| crystal | symmetry | system | measured | theory | remark | ionization potential [eV] |
|---|---|---|---|---|---|---|
| rhombohedral chromic chloride | - | 2D slab, 2L | - | DFT (LDA) | - | 6.6 |
| Hg1 S3 Sb1 | P-1, No. 2 | 2D slab, thickness 1 layer | - | PBE+D3(BJ) | - | 6.2 |
| S1 Se1 Sn1 | P3m1, No. 156 | 2D slab, 2L | - | DFT (LDA) | - | 6.4 |
| Mo1 Te4 W1 | Pmmn, No. 59 | 2D slab, 2L | - | rev-vdW-DF2 | - | 5.0 |
| MgZnO2 | - | (110) film, about 8 Å thick ({100} on the underlying cubic axes) | - | DFT-PBE | - | 4.5 |
| Al2GeSiO7 | Cm | (010) surface, 3.9 Å film | - | DFT-PBEsol | - | 5.7 |
| Cs2PdI2F4 | C2/m | (100) surface, 17.7 Å film | - | DFT-PBE | - | 5.7 |
| wurtzite indium monoarsenide (11-20) | - | thickness t = 6.4 Å | InAs (F-43m): ionisation energy = 5.3 eV (photoemission threshold) | DFT (LDA) | - | 5.4 |
| Ga5 In1 N6 (10-10) | P31m, No. 157 | thickness t = 9.7 Å | - | DFT-PBEsol | - | 6.0 |
| hafnium titanate (100) | I-4m2, No. 119 | thickness t = 7.8 Å | - | DFT-PBEsol | - | 6.9 |
| In2SeS | - | Sb substituting for Se in a sheet, 1 in 8 | - | optB86b-vdW | doubtful | 5.9 |
| Cd2 Hg1 S1 Te2 (010) | Imm2, No. 44 | thickness t = 6.7 Å | - | SCAN | - | 5.3 |
| CdI2-type germanium(II) iodide | - | 2D slab, 4L | - | PBE0@PBE | - | 6.5 |
| polar orthorhombic hafnium(IV) oxide (100) | Pca21, No. 29 | thickness t = 5.2 Å | - | HSE06@PBE | - | 8.6 |
| cesium aluminum bromide (100) | Pnma, No. 62 | thickness t = 12.6 Å | - | DFT-HSE06 | - | 7.7 |
| CuInP2Se6 | P-31c | sheet, 1 layer | - | PBE+D3 | - | 5.0 |
| GaTe | - | sheet | - | PBE+D3 | - | 5.2 |
| alpha-germanium(II) selenide | Pnma, No. 62 | 2D slab, thickness 1 layer | GeSe (orthorhombic (GeS-type, Pnma)): ionisation energy = 5.47 eV (photoemission) | HSE06@PBE | - | 4.7 |
| MgAl2H8 | P-3m1 | sheet, 3 layers | - | PBEsol+D3(BJ) | - | 7.6 |
| InGaSSe | P3m1 | sheet, 4 layers | - | PBE+D3 | doubtful | 6.1 |
| norsethite BaMgC2O6 (11-20) | R-3m, No. 166 | thickness t = 10.1 Å | - | PBE0@PBE | - | 8.3 |
| hafnium zirconate (100) | I-4m2, No. 119 | thickness t = 4.0 Å | - | DFT-PBE | - | 7.5 |
| Br1 Cs3 I2 (110) | P4/mmm, No. 123 | thickness t = 9.4 Å | - | HSE06@PBE | - | 5.7 |
| Al2 As5 Ga2 In1 (010) | Cm, No. 8 | thickness t = 6.2 Å | - | DFT-PBE | - | 5.1 |
| corundum-type In2O3 | R-3c | (0001) surface, 4.9 Å film | In2O3 (Ia-3): ionisation energy = 8.15 eV | DFT-r2SCAN | - | 5.8 |
| Ga2 Se1 Te1 | R3m, No. 160 | 2D slab, thickness 1 layer | - | PBEsol+D3 | doubtful | 5.5 |
| elemental phosphorus | - | Ge_P defect in a sheet, 1-in-32 replacement | - | DFT-PBEsol | - | 5.7 |
| Pb2 Se1 Te1 (11-20) | R-3m, No. 166 | thickness t = 9.0 Å | - | LAK | - | 5.0 |
| orthorhombic tridymite (silicon(IV) oxide) | C2221, No. 20 | (110) surface, thickness t = 4.3 Å | SiO2 (amorphous): ionisation energy = 9.4 eV | WC | - | 8.4 |
| B1 muriate of potash (110) | - | thickness t = 6.6 Å | KCl (Fm-3m): ionisation energy = 8.72 eV (photoelectric threshold) | DFT-PBEsol | - | 5.7 |
| GeP | - | neutral Ge vacancy (site 2 of 3) in a sheet, 36-atom cell | - | HSEsol | doubtful: the step to a band edge, which was taken from another method's bands, may not hold here | 5.9 |
| Li2NbBiO6 | R-3 | (11-20) surface, 7.8 Å film | - | HSE03 | - | 8.0 |